Compound, Symmetry, System, Functional, Remark, Result, measured
CdI2-type titanium(IV) telluride, -, -, PBE+D3(BJ), without LO-TO splitting, highest optical phonon frequency at Γ 283 cm⁻¹, -
zinc blende gallium(III) arsenide, F-43m, -, GW (G0W0 from PBE), -, calculated minimum direct band gap 0.939 eV, band gap = 1.43 eV (zincblende)
rock salt potassium iodide, -, external pressure of 4.5 GPa, PBEsol, -, atomic volume 35 A^3/atom, KI (Fm-3m) at ambient pressure: volume = 44.09 Å³/atom (diffraction)
Ge3Si3N8, Pm, "-3% strain along the [001] axis, no transverse cell relaxation", PBEsol, -, electron effective mass 0.38 mₑ, -
tetragonal palladium difluoride, -, -, PBE, -, atomic volume 14 A^3/atom, volume = 13.64 Å³/atom (diffraction)
wurtzite gallium(III) phosphide, P6_3mc, applied [0001]–[11-20] shear of +3.6%, PBE0, -, calculated VBM–CBM gap 2.8 eV, "GaP (P63mc): band gap = 2.19 eV (nanostructure, film, 10 K, photoluminescence excitation)"
Bi2SbGaTe6, Cm, "biaxial ε_∥ = +0.5%, (100) plane", rev-vdW-DF2, -, calculated VBM–CBM gap 0.0 eV, -
InGa5P5Sb, P3m1, -, MACE-MPA-0 (machine-learned potential), -, elastic stiffness c44 30.55 GPa; Poisson's ratio from the Hill-averaged bulk and shear moduli 0.286; empirical-model Hv 5.025 GPa; longitudinal wave velocity of the polycrystalline aggregate 5.033 km/s; transverse wave speed c_T in a polycrystalline solid 2.754 km/s; elastic Debye temperature θ_D 319.9 K, -
TiTaC2, R-3m, on the lattice of ZrTaC2, PBE, -, electronic density of states near the Fermi level (within about 0.2 eV) 0.350 states/eV per atom; mean carrier speed at the Fermi energy 5.951 10⁵ m/s, -
TaC (tantalum monocarbide), P-6m2, constrained to the WC lattice, PBE, -, N(E_F) 0.690 states/eV per atom; mean carrier speed at the Fermi energy 4.352 10⁵ m/s, -
In3Ga3S2Se4, Cm, uniaxially strained by -3% along [100], rev-vdW-DF2, -, atomic volume 26 A^3/atom, -
CuZr2, C2/m, "biaxial ε_∥ = -2.4%, (010) plane", PBEsol, -, unit-cell edge length a 10.22 Å; cell parameter along the b axis 3.301 Å; unit cell dimension c 7.897 Å; crystallographic density D_x 7.382 g cm⁻³; mean NN distance 2.609 Å; minimum first-shell distance around Cu 2.455 Å, -
ZnAl6SnN8, Pm, -, SevenNet-l3i5 (machine-learned potential), -, B_0 178 GPa, -
filled skutterudite LaFe4P12, -, "biaxial ε_∥ = +0.75%, (001) plane", MACE-MPA-0 (machine-learned potential), -, atomic volume 14 A^3/atom, unstrained LaFe4P12 (Im-3): volume = 14.13 Å³/atom (diffraction)
CaSO4 (calcium sulphate), F-43m, uniaxially strained by +0.5% along [001], MACE-MPA-0+D3(BJ) (machine-learned potential), -, atomic volume 25 A^3/atom, unstrained CaSO4 (Cmcm): volume = 12.63 Å³/atom (diffraction)
MgNiB3O7, Cmme, -, r2SCAN, -, largest single-site spin moment (m_max) 0.970 μ_B, -
GaAlSb2, P3m1, -, PBE, -, B_0 46 GPa, -
ScGaAl2N4, Cm, "(010) biaxial strain, ε_∥ = +2.4%, ε_⊥ = 0", PBE, without LO-TO splitting, highest optical phonon frequency at Γ 661 cm⁻¹, -
AgCu2AuSn2, I4mm, -, PBEsol, -, unit-cell edge length a 4.114 Å; unit cell dimension c 12.62 Å; crystallographic density D_x 10.41 g cm⁻³; mean NN distance 2.670 Å, -
Al3In, I4/mmm, -, PET-OMat-S (machine-learned potential), -, softest optical mode frequency at q = 0 (negative if unstable) 121.0 cm⁻¹, -
B1 niobium(IV) carbide, -, -, WC, -, electronic density of states near the Fermi level (within about 0.2 eV) 0.365 states/eV per atom; mean carrier speed at the Fermi energy 8.111 10⁵ m/s, -
Ge2Sc2Te5, P-3m1, -, HSE03, -, calculated VBM–CBM gap 0.9 eV, -
BaSrHf2O6, P4/mmm, uniaxially strained by +2% along [001], PBEsol, doubtful, directionally averaged hole effective mass (harmonic mean) 1.236 mₑ, -
InGaAlN3, Cc, uniaxially strained by -0.8% along [010], PBE, -, first-shell Ga bond distance (max.) 1.983 Å; strain averaged over the two transverse directions 0.209 %, -